Calculated properties

In the lab, Rb2S (Fm-3m) at ambient pressure shows a volume of 37.31 Å³/atom (diffraction). DFT-LDA predicts that antifluorite Rb₂S (at 6 GPa) has a volume of 29.5 Å^3/atom. DFT (PBEsol) gives the hafnium tantalum niobium carbide HfTaNb₂C₄ (I4̄m2, tetragonal) a lowest optical phonon frequency at Γ (imaginary shown as negative) of 147.6 cm^-1, a phonon-limited basal-plane resistivity at 300 K of 18.23 uOhm cm, an e-ph resistivity at 300 K (I ∥ c) of 32.26 uOhm cm, a λ of 0.667 and a conduction-electron mean free path at 300 K of 4.859 nm. DFT (PBEsol) predicts that AgCuIn2 (P-3m1) (remark: without LO-TO splitting) has a highest phonon wavenumber at q = 0 (without LO–TO splitting) of 203 cm^-1. Experiment gives unstrained GaP (F-43m) a volume of 20.24 Å³/atom (diffraction). DFT (PBEsol) predicts that zinc-blende GaP (F-43m) (+1.5% biaxial strain in the (001) plane) has a volume of 20.4 Å^3/atom.